First-principles data

## PtTe (space group #166)
GGA-PBE results
volume per atom: 24 Å³/atom
experiment: volume 22.65 Å³/atom (diffraction)

## Cs2SrBr2Cl2 (space group #24)
r2SCAN+rVV10 results
volume per atom: 36 Å³/atom

## LiFeTiO4 (space group #19)
r2SCAN+U results
volume per atom: 10 Å³/atom

## ScHf2 (space group #227)
GGA-PBE results
volume per atom: 24 Å³/atom

## Mg5Tl (space group #8)
r²SCAN results
volume per atom: 24 Å³/atom

## Bi3O3(OH)F2 (space group #1), ISPIN = 1
r²SCAN results
volume per atom: 17 Å³/atom

## BaTcTeO6 (space group P2/c)
r²SCAN results
volume per atom: 16 Å³/atom

## RuSb2Te (space group #2)
r²SCAN results
volume per atom: 25 Å³/atom

## TlCrI3 (space group #15)
r²SCAN results
volume per atom: 39 Å³/atom

## TlCu3S2 (space group #166)
HSE results
volume per atom: 26 Å³/atom

## cesium carbonate (space group #194)
r²SCAN results
volume per atom: 22 Å³/atom
experiment: Cs2CO3 (P21/c): volume 21.21 Å³/atom (diffraction)

## RbCrHfF7 (space group #38)
r2SCAN+U results
volume per atom: 15 Å³/atom

## RbAlGeO4 (space group #9)
GGA-PBE results
volume per atom: 17 Å³/atom

## BaCdZnBi2 (space group #62), ISPIN = 1
r²SCAN results
volume per atom: 32 Å³/atom

## potassium hexachloroniobate(IV) (space group #128)
r²SCAN results
volume per atom: 28 Å³/atom

## ThPa2Hf2P5 (space group R-3m)
r²SCAN results
volume per atom: 21 Å³/atom

## Sr2HoRuO6 (space group #14)
r²SCAN results
volume per atom: 14 Å³/atom
experiment: volume 13.62 Å³/atom (diffraction)

## RbMnO2 (space group #31)
r2SCAN+U+rVV10 results
volume per atom: 14 Å³/atom

## barium pyrosulfate (space group #1)
HSE results
volume per atom: 19 Å³/atom

## CoGe(BO3)2 (space group R-3)
PBE+U results
volume per atom: 9 Å³/atom

## HgCdBeP3N7 (space group #160)
r²SCAN results
volume per atom: 11 Å³/atom

## Ni3Mo2O8(SeO3) (space group #2)
r2SCAN+U results
volume per atom: 12 Å³/atom
experiment: volume 11.78 Å³/atom (293 K, diffraction)

## LuBiSe3 (space group #12)
r2SCAN+rVV10 results
volume per atom: 29 Å³/atom

## WHICl (space group #11)
r2SCAN+U+rVV10 results
volume per atom: 25 Å³/atom